Crystal; Symmetry; System; measured; Method; Remark; Result
Rh3Cu; P-6m2; (11-20) surface, 8.0 Å film; -; r²SCAN; -; "mean distance to the nearest neighbour 2.529 Å; distance between the film's outermost nuclei 6.479 Å; shortest distance between two atoms 2.489 Å"
PbRu₂O₆; P-31m; neutral V_O, 27-atom host supercell, chemical potentials taken from the elemental phases; -; r²SCAN+rVV10; -; formation energy 3.00 eV
Au4GeSb3; Pm-3m; Ni substituting for Au (next to 6 Sb), 1 in 16; -; r²SCAN+rVV10; -; density of states within about 0.4 eV of the Fermi level 0.396 states/eV per atom
CsNaTlBi; R3m; Sn_Bi, 1 of 8 replaced; -; r²SCAN; -; substitution energy 1.06 eV
Al3NP2; P3m1; neutral P-on-Al antisite (site 2 of 6), 36-atom cell, from the pure elements; -; rSCAN; -; formation energy 2.54 eV
(010)-oriented RuNi₅ surface; Pmmn; 11.2 Å thick film; -; r²SCAN; -; magnetic moment 0.94 μB per atom
Fe₇Ni₂; -; (0001) film, ~7 Å thick ({111} of the parent cubic lattice), outermost Fe replaced by Mn; -; optPBE-vdW; -; "density of states within about 0.2 eV of the Fermi level 1.273 states/eV per atom; spin polarisation near the Fermi level -63.92 %; largest spin moment on one atom 3.907 μB"
Ta₅MoN₆; P-6; -; -; TM; -; density of states within about 0.4 eV of the Fermi level 0.301 states/eV per atom
(001)-oriented FeNi₃P₂ surface; C2/c; 10.3 Å thick film; -; SevenNet-0 (machine-learned potential); -; surface energy 1.13 J/m²
LiO; Pnma; (001) surface, 9.2 Å film; bulk LiO (P63/mmc): optical gap = 3.0 eV (powder, 295 K, UV/Vis diffuse reflectance); r²SCAN; -; calculated band gap 2.14 eV
Sc2ZrS3; P63/mmc; neutral Zr vacancy, 36-atom cell, from the pure elements; -; vdW-DF-C09; doubtful: it includes the strain energy of another functional's geometry; formation energy 1.58 eV
NbPtB; Cmcm; neutral Oᵢ, 30-atom host supercell, chemical potentials taken from the elemental phases; -; PBEsol; -; formation energy 0.75 eV
Mg2SiO4; Fd-3m; Pb substituting for Si, 1 in 8; undoped Mg2SiO4 (forsterite, Pnma): band gap = 8.4 eV (single crystal); MN15-L; -; "calculated widest gap near the Fermi level 3.658 eV; calculated gap between filled and empty levels 3.658 eV"
Zr₂WMoC₄; P2/m; neutral Zr_Mo, 32-atom supercell; -; r²SCAN+D3(BJ); -; density of states within about 0.4 eV of the Fermi level 0.293 states/eV per atom
Pb3SnSe4; P-1; neutral Sn vacancy, 32-atom cell; -; r²SCAN; -; "calculated widest gap near the Fermi level 0.490 eV; calculated gap between filled and empty levels 0.000 eV"
CrCuAl₂; P4/mmm; neutral V_Cr, 32-atom supercell; -; HSE06; -; "density of states within about 0.4 eV of the Fermi level 0.278 states/eV per atom; spin polarisation near the Fermi level 4.30 %; net spin moment of the cell 20.29 μB; largest spin moment on one atom 3.416 μB"